Computed values

With HLE16, we obtain for AlAsO4 (C2221) (-1% biaxial strain in the (001) plane) a harmonic average of the effective mass of holes over crystal directions of 3.372 m_e.
With r²SCAN, we obtain for AgCuHgSnTe₄ (I4̄) (ε_[100] = -1.5%, uniaxial) a c-axis length of 12.58 Å, a theoretical density of 6.507 g cm⁻³, a mean nearest-neighbour distance of 2.660 Å, a minimum distance from Hg to its nearest neighbors of 2.862 Å, a longest Hg–X distance (X = first-shell neighbor) of 2.862 Å and a strain averaged over the two transverse directions of 0.595 %.
Calculations on Cs₂CuBrCl₆ (I4/mmm) (shear strain of +1.5% between the [001] and [100] directions) with GGA-PBEsol yield an energy relative to the unstrained structure of 0.105 meV atom⁻¹ and a shearing stress (τ) of 0.073 GPa.
Calculations on Mo₄Rh₈Co₃Ni (Cm) with MACE-MPA-0 (machine-learned potential) yield an E_form of -0.15 eV/atom.
With r²SCAN, we obtain for TaNiGa (P6̄2m) a density of states within about 0.2 eV of the Fermi energy of 0.420 states/eV per atom.
With DD-r²SCANH, we obtain for C₇H₈S (P2₁) (pressurized to 6 GPa) a calculated energy band gap of 5.53 eV.
Calculations on scheelite-type LaAsO₄ with HSE06 yield an E_form of -2.53 eV/atom. Experimentally, LaAsO4 (P21/c) has a formation enthalpy of -1556.9 kJ/mol, or -2.6894 eV/atom (298 K).
With LDA, we obtain for Sc4In3Te (Cmmm) a calculated energy band gap of 0.00 eV.
With r²SCAN, we obtain for HfWSi₂C₄ (P3m1) (P3m1 chemical order, 40% hetero-pairs) a density of states within about 0.4 eV of the Fermi energy of 0.315 states/eV per atom and an energy difference ΔE with respect to the P3m1 arrangement having 20% dissimilar-atom pairs of 81.06 meV atom⁻¹.
With r²SCAN, we obtain for CuInTe₂ (I4̄2d) a B_0 of 49 GPa. Experiment gives it a bulk modulus of 36 GPa.
Calculations on RuGe (C2/m) (ε_[001] = +2%, uniaxial) with GGA-PBEsol yield a volume per atom of 15.0 A^3/atom.
Calculations on Pb₂Zn₃S₄Se (R3m) with r²SCAN yield a volume per atom of 25.2 A^3/atom.